Calculated properties

Compound & Space group & Case & expt. & Method & Cell volume per atom [Å^3/atom] \\
\hline
Cu3GeO5 & P-1 & - & - & DFT (r2SCAN) & 10.4 \\
Cu$_{2}$TeSe & P2$_{1}$ & - & - & r²SCAN+rVV10 & 21.0 \\
W$_{2}$MoO$_{2}$Br$_{11}$ & P1 & - & - & r²SCAN+rVV10 & 29.7 \\
NbMoBr$_{6}$ & P$\bar{3}$1m & - & - & r²SCAN+U+rVV10 & 29.1 \\
Zr$_{2}$SnN$_{4}$ & Fd$\bar{3}$m & - & - & DFT (r2SCAN) & 13.6 \\
(H$_{3}$O)H$_{2}$SO$_{4}$(HSO$_{4}$)·H$_{2}$O & P1 & - & H4SO5 (P21/c): volume 9.63 Å³/atom (160 K, diffraction) & DFT (r2SCAN) & 10.2 \\
Cs$_{7}$K$_{7}$As$_{2}$Te$_{4}$ & P3m1 & - & - & DFT (PBE) & 51.0 \\
Ca$_{3}$MnO$_{4}$ & C2/m & - & - & r²SCAN+U & 13.1 \\
CsGaHP$_{3}$O$_{10}$ & C2 & - & volume 14.22 Å³/atom (295 K, diffraction) & DFT (r2SCAN) & 14.3 \\
K$_{2}$NiAs$_{2}$ & Cmcm & - & volume 26.32 Å³/atom (diffraction) & r²SCAN+rVV10 & 26.9 \\
BaMnGa & P4/nmm & - & - & DFT (r2SCAN) & 28.4 \\
Cs$_{5}$PtAu$_{3}$ & Aea2 & - & - & DFT (r2SCAN) & 41.9 \\
Rb$_{2}$PaTaSe$_{6}$ & R3m & treated as non-magnetic & - & r²SCAN+rVV10 & 29.5 \\
Lu$_{3}$Ir$_{8}$B$_{6}$ & Fmmm & - & - & DFT (r2SCAN) & 13.3 \\
AgSbI$_{6}$ & P$\bar{3}$1c & - & - & r²SCAN+rVV10 & 36.7 \\
SrCoO$_{2}$F & Pmmm & - & - & r²SCAN+U & 11.9 \\
Th2OsI2 & R-3m & - & - & HSE06+D3 & 31.4 \\
BaRhP & P2$_{1}$3 & - & - & r²SCAN+rVV10 & 22.6 \\
Ti$_{2}$SiB$_{2}$ & P6$_{3}$/mmc & - & - & DFT (r2SCAN) & 11.3 \\
BeCN2H(NH2) & Cc & - & - & DFT (PBE) & 12.4 \\
TlScZr2S6 & P63/mcm & - & - & r²SCAN+rVV10 & 27.1 \\
RbTl$_{4}$F$_{5}$ & I4/m & - & - & DFT (r2SCAN) & 21.8 \\
MgPdF$_{6}$ & R$\bar{3}$ & - & volume 12.06 Å³/atom (diffraction) & DFT (PBE) & 13.0 \\
IrGeBi3Br2 & Cm & - & - & DFT (PBE) & 34.4 \\